DFT results

LiAgClBr (P3m1) by PBE (remark: without LO-TO splitting) → highest optical phonon frequency at Γ 272 cm-1
Mo4S4SeTe3 (Cm) by PBE+D3(BJ) → E$_f$ -0.64 eV per atom
Ir$_2$La (Fd$\bar{3}$m), ε$_{biax}$ = -4.5% in the (001) plane by PET-OMAD-S (machine-learned potential) → strain energy per atom 55.68 meV/atom, average of the two in-plane principal stresses (tension taken as positive) -12.00 GPa
α-cristobalite SiO2 (P41212) by non-SCC DFTB (tight binding) → ΔE relative to Ama2 0.300 meV/atom
Pb2TiSnO6 (I4/m) by PBEsol → average volume per atom 12.7 Å³ per atom
AlNiFeRu (F$\bar{4}$3m), uniaxially strained by +1.6% along [111], zero transverse strain by PBE → magnetization M 1.03 μ_B/atom
tin dioxide (SnO$_2$) (I$\bar{4}$2d) by PBEsol → average volume per atom 21.9 Å³ per atom; vs measured: SnO2 (P42/mnm): volume 11.92 Å³/atom (diffraction)
Ga$_2$Zr$_3$ (P4/mbm), sheared by +1.5% between the [100] and [001] axes by PBE → calculated bandgap energy 0.00 eV